First-principles data

Ca₂SbPO₆ [Cmcm] / r2SCAN / mean electron effective mass: 0.90 electron masses
Ru₂Te (ruthenium telluride) [P6₃/mmc] / LDA / density of states within about 0.2 eV of the Fermi level: 0.995 states/eV per atom
HfTiGe (hafnium titanium germanide) [P6̄2m] / r2SCAN / volume: 17.6 Å³ per atom
Nb₆CuAsP [P6̄], +2.4% biaxial strain in the (0001) plane / PBEsol / volume: 16.5 Å³ per atom
C₆H₆IP [P2₁/m], -2.4% uniaxial strain along [010], other dimensions held / HSE06+D3 / theoretical band gap: 3.58 eV
SiC [P3m1], -1% uniaxial strain along [1-100] / PBEsol+D3(BJ) / theoretical band gap: 1.49 eV [expt.: unstrained SiC (3C): band gap = 2.3 eV (indirect; same value listed for 0 K and room temperature)]
Cu₉ZnGa₂ intermetallic [P4/mmm] / LDA / reflectance at 589 nm: 68.02 % / refractive index at 589 nm: 1.291 / extinction coefficient at 589 nm: 3.301 / refractive index at 193 nm: 1.203 / extinction coefficient at 193 nm: 1.849
PbSnO₃ (lead tin oxide) [R3̄] / HSE06 / theoretical band gap: 4.25 eV [expt.: PbSnO3 (Fd-3m): band gap = 2.8 eV (powder, UV-vis diffuse reflectance)]
Ca₂Pt₂Al intermetallic [Immm], +1.5% uniaxial strain along [001] / PBEsol / density of states within about 0.2 eV of the Fermi level: 0.432 states/eV per atom / energy relative to the unstrained cell: 1.122 meV/atom / uniaxial stress, positive in tension: 1.258 GPa
NiAgSn₆ intermetallic [R3̄] / HSE06 / formation energy: 0.06 eV per atom
SnGa₄S₇ (tin gallium sulfide) [Pc], -2% biaxial strain in the (001) plane / GLLB-SC / theoretical smallest direct gap: 4.116 eV [expt.: unstrained SnGa4S7 (Pc): band gap = 3.1 eV]
Al₆P₃AsSb₂ [P3m1] / HSE06 / volume: 23.6 Å³ per atom
BaSrSnO₄ (barium strontium tin oxide) [Cmcm] / HLE16 / theoretical band gap: 3.15 eV
MgCd₃Ga₅ intermetallic [Fmm2], +3.6% shear strain between [100] and [001] / HSE06 / theoretical band gap: 0.00 eV
PdCu₈ intermetallic [I4/mmm], -1.2% uniaxial strain along [001] / r2SCAN / lattice constant a: 7.721 Å / lattice constant c: 3.589 Å / density: 9.543 g/cm³ / mean distance to the nearest neighbour: 2.515 Å / shortest distance from Pd to its first shell of neighbours: 2.588 Å / longest distance from Pd to its first shell of neighbours: 2.600 Å
Ti₃Fe₂Pd intermetallic [P4/mmm], +3% biaxial strain in the (001) plane / TPSS / density of states within about 0.2 eV of the Fermi level: 0.887 states/eV per atom
C₈H₁₂S₄ [P1̄] / BEEF-vdW / volume: 12.6 Å³ per atom
ZrMo₂CrN₄ (zirconium molybdenum chromium nitride) [P3m1] / LDA / density of states within about 0.2 eV of the Fermi level: 0.530 states/eV per atom / spin polarisation near the Fermi level: 22.46 % / largest spin moment on one atom: 1.219 μB
La₃ZrIr₂Rh₂ intermetallic [P4mm] / SCAN (remark: doubtful: it includes the strain energy of another functional's geometry) / formation energy: -0.72 eV per atom
LuYO₄ (lutetium yttrium oxide) [Cm] / HSE06 (remark: doubtful) / mean electron effective mass: 1.00 electron masses
SiGe₇ [P4̄m2], +1.5% uniaxial strain along [001] / AM05 (remark: doubtful: the gap is so narrow that the bands may be crossed or inverted) / theoretical smallest direct gap: 0.148 eV
BaNa₂GeSSe₃ [Cm], +2% biaxial strain in the (001) plane / GLLB-SC / theoretical smallest direct gap: 3.328 eV
SnGe₄Se₃Te₂ [I4mm] / r2SCAN / volume: 25.9 Å³ per atom
Ga₂B₃N₅ [Cm], +0.75% biaxial strain in the (010) plane / PET-MAD-S 1.6 (machine-learned potential) / energy relative to the unstrained cell: 1.875 meV/atom / mean in-plane stress, positive in tension: 5.183 GPa
CuMn2Se4 [C2/m] / HSE06 / net magnetic moment: 1.00 μB per atom
Y₂Pt₄In₃ intermetallic [P3̄m1] / HSE12 / density of states within about 0.2 eV of the Fermi level: 0.336 states/eV per atom
Ta₅TiGa₂C₂ (tantalum titanium gallium carbide) [Amm2] / PBEsol (remark: without LO-TO splitting) / highest zone-center phonon frequency: 685 cm⁻¹
Rb₃OsS₄ (rubidium osmium sulfide) [I4/mmm] / PBEsol+SOC / density of states within about 0.2 eV of the Fermi level: 0.762 states/eV per atom / largest spin moment on one atom: 0.290 μB / largest orbital moment on one atom, in size: 0.039 μB
HgPbSe2 [P-4m2] / PBEsol / formation energy: -0.20 eV per atom
SrPb₂SnTe₄ (strontium lead tin telluride) [P4/mmm] / HSE06 / theoretical smallest direct gap: 1.229 eV / hole mass (harmonic mean over directions): 0.177 m_e
WRh₃ intermetallic [Pm3̄m] / r2SCAN / volume: 14.1 Å³ per atom [expt.: WRh3 (P63/mmc): volume = 14.00 Å³/atom (diffraction)]
C₇H₆FN₃O₄S₂ [P1], +1.2% biaxial strain in the (001) plane / optB88-vdW (remark: doubtful) / mean electron effective mass: 7.89 electron masses